DFT results

r²SCAN run on UNiAs2 (No. 129), (103) face finished: surface energy = 1.17 J/m2
r²SCAN run on orthorhombic Ru2Sn3 finished: mean atomic volume = 19.1 Å³/atom [experiment: Ru2Sn3 (P-4c2): volume = 18.88 Å³/atom (diffraction)]
the Bethe-Salpeter equation for an X-ray absorption spectrum (on r2SCAN's bands) run on Tl3GaF6 (Fm-3m) finished: BSE-calculated cross-section σ at the first peak of the fluorine K-edge NEXAFS spectrum = 1.26 Mb
r2SCAN+rVV10 run on Ta7S12 (No. 12) finished: ρ_calc = 7.78 g/cm^3, signed distance to the hull of all other phases (positive above) = 17 meV atom⁻¹, cohesive energy of the solid = 6.26 eV atom⁻¹, N(EF) = 0.39 per eV per atom
r²SCAN run on chalcopyrite BeSiAs2 (I-42d) finished: ion-clamped dielectric constant (r²SCAN) = 9.62
r2SCAN+U run on murdochite-type Ni6MnO8, (100) face finished: surface energy = 1.18 J/m2
r²SCAN run on MgTi2Te4 (No. 12) finished: mean atomic volume = 26.5 Å³/atom
HSE06 run on MgZr2O5 (No. 63) finished: theoretical Eg (direct) = 6.23 eV, theoretical band gap including spin-orbit coupling = 6.10 eV, ρ_calc = 4.44 g/cm^3, signed distance to the hull of all other phases (positive above) = 32 meV atom⁻¹
HSE06 run on LaBi7Ti6O24 (No. 1) finished: theoretical Eg (direct) = 4.13 eV, theoretical band gap including spin-orbit coupling = 3.45 eV, ρ_calc = 7.68 g/cm^3, signed distance to the hull of all other phases (positive above) = 1 meV atom⁻¹
AMSET (on r2SCAN's bands) run on CaAl2O4 (P21), wavelength: 193, thickness: 2000, diameter: 50, bias: 3, gap: HSE06, bands: semilocal finished: photodiode electron mobility μn = 32.6 cm²/Vs, mobility μp of holes in the photodiode material = 0.9 cm²/Vs
r²SCAN run on HfCoGe (Pnma), (210) surface finished: surface energy = 1.96 J/m2
r²SCAN run on BaTi6O13 (P-1) finished: lattice contribution to the thermal conductivity along a at 300 K (Boltzmann transport, r2SCAN functional) = 2.34 W m⁻¹ K⁻¹, lattice contribution to the thermal conductivity along b at 300 K (Boltzmann transport, r2SCAN meta-GGA) = 2.35 W m⁻¹ K⁻¹, κL,c(300 K) from DFT (r2SCAN) + phonon BTE = 2.15 W m⁻¹ K⁻¹, κ-weighted median phonon MFP (r2SCAN, BTE, 300 K) = 26.6 nm, r2SCAN-BTE orientationally averaged lattice thermal conductivity at 300 K in the isotopically pure limit = 2.34 W m⁻¹ K⁻¹, 4-phonon to total scattering rate ratio for heat-carrying modes (phonon BTE, r2SCAN, 300 K) = 5.7 %
Boltzmann equation in r2SCAN+rVV10, with Cd's mass set to 200.6 run on Mg2CdS3 (No. 36), temperature: 300, mass of: Cd, mass: 200.6 finished: orientation-averaged phonon thermal conductivity at 300 K from the Boltzmann transport equation using r²SCAN and a modified mass for one element = 7.13 W m⁻¹ K⁻¹, largest eigenvalue of κ_lat (r2SCAN, phonon BTE, T = 300 K, one element's mass altered) = 8.11 W m⁻¹ K⁻¹, r2SCAN BTE phonon thermal conductivity κph in the direction of poorest heat conduction at 300 K, with one element assigned a different mass = 6.48 W m⁻¹ K⁻¹, ratio of maximum to minimum directional lattice thermal conductivity at 300 K from the Boltzmann transport equation with r2SCAN and an altered atomic mass for one element = 1.25, mean phonon thermal conductivity of the isotopically pure crystal at 300 K from the Boltzmann transport equation in r2SCAN, with the mass of one element altered = 7.39 W m⁻¹ K⁻¹, mean phonon Γ/ω at 300 K (r2SCAN BTE, atomic mass of one species altered) = 1.17 %
Eliashberg theory (on r2SCAN's linear response, with PBEsol's spin-orbit correction) run on Sc7Sn3N2 (No. 139) finished: γ (r2SCAN, with SOC correction if any) = 18.96 mJ/(mol K²), Tc (anisotropic Eliashberg, r2SCAN, any SOC correction included) = 0.0 K, EPC constant λ = 0.26, isotropic Eliashberg Tc (r2SCAN, SOC-corrected where applicable) = 0.0 K, λ × mean-squared phonon energy from r2SCAN (SOC correction included, if any) = 229 meV², Allen–Dynes logarithmic average frequency = 25.0 meV
r²SCAN run on Ti3O4 (I4/mmm) finished: mean atomic volume = 9.9 Å³/atom
r²SCAN run on SrCa3O4 (No. 166), (01-18) face finished: E_vac − E_VBM = 4.06 eV
r2SCAN+rVV10 run on Cu2TiTe3 (No. 12) finished: bulk elastic modulus = 51 GPa
r²SCAN run on LiHf3H8 (No. 221) finished: mean atomic volume = 8.4 Å³/atom
r²SCAN run on Mg2GeO4 (No. 164) finished: modulus of elasticity in shear = 68 GPa, tensile modulus = 172 GPa [experiment: Mg2GeO4 (spinel, Fd-3m): shear modulus = 110 GPa (single crystal, 298 K)]
PBEsol run on RbY3Te4 (No. 194) finished: magnetization M = 0.00 Bohr magnetons per atom
r²SCAN run on lead-tin yellow type I (Pb2SnO4) (No. 135), (100) face finished: surface energy = 0.39 J/m2
r²SCAN run on AlSiCN (No. 156) finished: maximum directional lattice thermal conductivity at 300 K from the Boltzmann transport equation with r2SCAN = 334.35 W m⁻¹ K⁻¹, lattice thermal conductivity enhancement on isotopic purification at 300 K (r2SCAN) = 2.6 %
r2SCAN with independent particles and HSE06's gap run on sulvanite-type Cu3TaS4 (P-43m) finished: constringence = 12.0, polarization anisotropy of the absorption onset = 0.00 eV, ε∞ (IPA) = 5.79
Ziman's formula (on r2SCAN's electron-phonon coupling, with PBEsol's spin-orbit correction) run on Mg3TaIr4 (No. 229), spin-orbit: if heavy finished: temperature coefficient of the phonon-limited resistivity at 300 K = 0.360 % per K
r²SCAN run on Y4Co3Ga16 (No. 123), (001) face, spin-unpolarized finished: surface energy = 1.12 J/m2
HSE06, of the electrons alone, at long wavelengths run on Cu2ZnSiTe2Se2 (No. 5) finished: refractive index anisotropy (Δn) = 0.093, optical index n = 2.837
r²SCAN run on Ni3Si (Pm-3m), (221) surface, no spin finished: work function φ = 4.72 eV
anisotropic Eliashberg theory in r2SCAN run on HoPt3 (No. 221) finished: anisotropic Migdal–Eliashberg critical temperature Tc calculated with r²SCAN = 0.0 K
r²SCAN run on KCa2LaF8 (No. 139) finished: magnetization M = 0.00 Bohr magnetons per atom
HSE06 run on ZnGa10O16 (No. 160) finished: theoretical band gap including spin-orbit coupling = 4.04 eV
G0W0 from r2SCAN run on CaRhIn4 (No. 51) finished: τe at 2 eV (G₀W₀) = 14.0 fs, single-shot GW inelastic MFP of excited electrons at 2 eV = 7.9 nm, single-shot GW inelastic MFP of excited electrons at 5 eV = 1.0 nm, G0W0 hole lifetime at 2 eV = 8.9 fs, G0W0 hole inelastic mean free path at 2 eV = 2.0 nm
r2SCAN+rVV10 run on orthorhombic CaHfO3 (Pnma), (121) surface finished: surface energy = 1.68 J/m2